We ran PBEsol on tetragonal ordered ZnSe₀.₂₅Te₀.₇₅ (I-42m, #121) and found that its directional harmonic mean hole mass ⟨1/m_h*⟩⁻¹ is 0.191 m_0.
When Zr4CoHg (I422) is calculated with MACE-MPA-0 (machine-learned potential) (remark: without LO-TO splitting), the ω_max(Γ) is 193 cm^-1.
When CoCu (P63/mmc) is calculated with LAK, the electronic DOS in a window of about ±0.2 eV centered on the Fermi energy is 0.422 states/eV per atom, the avg. Fermi velocity v_F is 5.872 10⁵ m/s, the spin polarisation of the electronic states near the Fermi level is -36.44 % and the highest spin moment of any atom is 1.996 μB.
When tetragonal YScN₂ (P4/mmm, #123) (-1.5% [100] uniaxial strain) is calculated with PBEsol, the calculated VBM–CBM gap is 0.00 eV.
We ran PBE on stannite Cu₂ZnGeTe₄ (under biaxial strain of +2% in the (100) plane) and found that its average volume per atom is 28.6 Å³ per atom.
We ran PBE+D3(BJ) on Hf3TiTe8 (P2/m) (-1.5% biaxial strain in the (001) plane) and found that its electronic DOS in a window of about ±0.4 eV centered on the Fermi energy is 0.348 states/eV per atom, its E(ε) − E(0) is 4.095 meV/atom and its direction-averaged in-plane stress σ_ip (positive for tension) is -1.478 GPa.
When hexagonal YSc (P-6m2, #187) (under biaxial strain of -2.4% in the (0001) plane) is calculated with SCAN, the electronic DOS in a window of about ±0.2 eV centered on the Fermi energy is 1.958 states/eV per atom, the avg. Fermi velocity v_F is 2.311 10⁵ m/s, the E(ε) − E(0) is 12.17 meV/atom and the direction-averaged in-plane stress σ_ip (positive for tension) is -2.827 GPa.
When Pd4GeSi3 (Pmc21) is calculated with SevenNet-0 (machine-learned potential) (remark: doubtful: it relaxed to a cell whose proportions differ from the given one's by over 8%), the incompressibility is 130 GPa.
We ran PBEsol on BaMn4O8 (R-3m) and found that its calculated VBM–CBM gap is 0.00 eV.
We ran PBEsol on tetragonal Hf₂GeSiSe₂ (P-4m2, #115) and found that its calculated VBM–CBM gap is 0.00 eV.
When rhombohedral NiAg (R-3m, #166) (uniaxial ε_[0001] = +1.5%, ε_⊥ = 0) is calculated with PBEsol, the nearest-neighbor distance averaged over all atoms is 2.686 angstrom, the smallest first-neighbour distance of nickel is 2.686 angstrom and the longest Ni–X distance (X = first-shell neighbor) is 2.690 angstrom.
We ran rVV10 on trigonal Ti₂CCl₂ (P-3m1, #164) and found that its unit cell dimension a is 3.247 angstrom, its cell parameter along the c axis is 8.630 angstrom, its ρ is 3.765 g/cm^3 and its nearest-neighbor distance averaged over all atoms is 2.312 angstrom. In the lab, Ti2CCl2 (P-3m1) shows a = 3.228, c = 8.697 Å (powder XRD).
When trigonal PtS₂ (P-3m1, #164) (+2% [1-100] uniaxial strain) is calculated with GFN1-xTB (tight binding), the E(ε) − E(0) is -196.0 meV/atom and the uniaxial stress σ (positive in tension) is -2.423 GPa.
When orthorhombic Sn₂ZrTiO₆ (Pmm2, #25) (+1.5% [010] uniaxial strain) is calculated with r²SCAN (remark: doubtful), the m_e* is 1.48 m_0.
When orthorhombic SnSi₂O₆ (C222, #21) is calculated with PBEsol (remark: doubtful), the directional harmonic mean hole mass ⟨1/m_h*⟩⁻¹ is 1.944 m_0.
When tetragonal Cs₂SnPbCl₆ (P4/mmm, #123) (under biaxial strain of -2% in the (001) plane) is calculated with PBEsol, the unit cell dimension a is 5.457 angstrom, the cell parameter along the c axis is 11.20 angstrom, the ρ is 4.007 g/cm^3, the nearest-neighbor distance averaged over all atoms is 2.961 angstrom, the smallest first-neighbour distance of cesium is 3.858 angstrom and the longest Cs–X distance (X = first-shell neighbor) is 3.935 angstrom.